1. CrRaS<sub>2</sub> (P4/nmm): r2SCAN (remark: without LO-TO splitting) maximum zone-center phonon frequency (no LO-TO splitting) 315 cm^-1
2. FeO<sub>6</sub>Rb<sub>2</sub>Se<sub>2</sub> (R-3m): OFR2 directionally averaged hole effective mass (harmonic mean) 7.156 m_e, largest atomic spin magnetic moment 3.578 μB
3. GeO<sub>4</sub>Ti (Cmmm): PBEsol theoretical energy band gap 1.2 eV
4. C<sub>3</sub>H<sub>7</sub>NO<sub>2</sub> (P-1), P = 2 GPa: rVV10 atomic volume 8 Å³ per atom; vs experiment: C3H7NO2 (P-1) at ambient pressure: volume = 9.91 Å³/atom (diffraction)
5. S<sub>2</sub>TaTe<sub>2</sub>W (P3m1): r2SCAN-L theoretical energy band gap 0.0 eV
6. Al<sub>3</sub>Co<sub>2</sub>Hf<sub>3</sub>Rh (P-62m): MACE-MPA-0 (machine-learned potential) (remark: without LO-TO splitting) maximum zone-center phonon frequency (no LO-TO splitting) 330 cm^-1
7. LiLa2FeO6 (R-3), -2% biaxial strain in the (11-20) plane: PBEsol (remark: not the ground state) largest atomic spin magnetic moment 2.206 μB, strain energy 7.024 meV per atom, mean biaxial stress (tension positive) -5.420 GPa
8. MnGaSbS (R3m): WC (remark: not the ground state; doubtful: it includes the strain energy of another functional's geometry) formation energy per atom -0.2 eV per atom
9. TiIrCu4 (F-43m), +2.4% biaxial strain in the (001) plane: r2SCAN+rVV10+SOC theoretical energy band gap 0.0 eV
10. MnPtNi2 (P4/mmm), at 2.5 GPa: PBEsol magnetic moment 1.1 μ_B/atom
11. ordered In<sub>0.75</sub>Al<sub>0.25</sub>Sb (P4/mmm): PET-MAD-S 1.6 (machine-learned potential) formation energy per atom 0.0 eV per atom
12. BaFeO<sub>6</sub>ScSr (F-43m), keeping the BaSrLaFeO<sub>6</sub> lattice: r2SCAN magnetic moment 0.3 μ_B/atom
13. Ag<sub>2</sub>Cu<sub>7</sub> (P-31m), [0001], [1-100] shear strain component = +1.5%: MACE-MPA-0 (machine-learned potential) strain energy 0.343 meV per atom, shear stress τ 0.542 GPa
14. ScSiNO2 (Imma): PBEsol atomic volume 9 Å³ per atom
15. ClH<sub>2</sub>LiO (Pmma): LDA formation energy per atom -1.7 eV per atom; vs experiment: ClH2LiO (phase not stated): formation enthalpy = -170.31 kcal/mol (298 K)
16. LuTe (P63/mmc): PBEsol atomic volume 26 Å³ per atom; vs experiment: LuTe (Fm-3m): volume = 26.48 Å³/atom (diffraction)
17. Ga<sub>5</sub>N<sub>4</sub>P (I-4m2): vdW-DF2 N(E) within ~0.2 eV of E<sub>F</sub> 0.058 states/eV per atom
18. ordered Ta<sub>2</sub>Al<sub>0.5</sub>Ga<sub>0.5</sub> (Cmmm): r2SCAN D<sub>calc</sub> 13.23 g/cm3, average nearest-neighbor distance ⟨d<sub>NN</sub>⟩ 2.822 Å, unit-cell edge length a 4.839 Å, lattice constant b 8.804 Å, c 4.836 Å, average of the 9 shortest interatomic distances from the Ta site 2.840 Å
19. Co<sub>3</sub>NiSi<sub>8</sub> (Cmmm), -2.4% (001) biaxial strain: TPSS N(E) within ~0.4 eV of E<sub>F</sub> 0.264 states/eV per atom
20. LuScH2Br4 (P-62m): MS0 (remark: doubtful: it includes the strain energy of another functional's geometry) formation energy per atom -1.6 eV per atom
21. Mo3CrAl2C2 (P3m1): r2SCAN D<sub>calc</sub> 6.841 g/cm3, average nearest-neighbor distance ⟨d<sub>NN</sub>⟩ 2.231 Å, unit-cell edge length a 2.969 Å, c 13.28 Å, average of the 3 shortest interatomic distances from the Mo site 2.112 Å
22. Mo<sub>4</sub>NbNi (Cmmm), keeping the NbWMo<sub>4</sub> lattice: r2SCAN average nearest-neighbor distance ⟨d<sub>NN</sub>⟩ 2.708 Å, average of the 8 shortest interatomic distances from the Ni site 2.785 Å
23. O<sub>8</sub>Sr<sub>3</sub>Ta<sub>2</sub> (R-3m), [1-100] axis strained uniaxially by +1%: MACE-MPA-0 (machine-learned potential) strain energy -2.862 meV per atom, uniaxial normal stress (compression negative) -0.507 GPa
24. Bi<sub>2</sub>O<sub>7</sub>Si<sub>2</sub> (C2/m), +1% (001) biaxial strain: r2SCAN atomic volume 14 Å³ per atom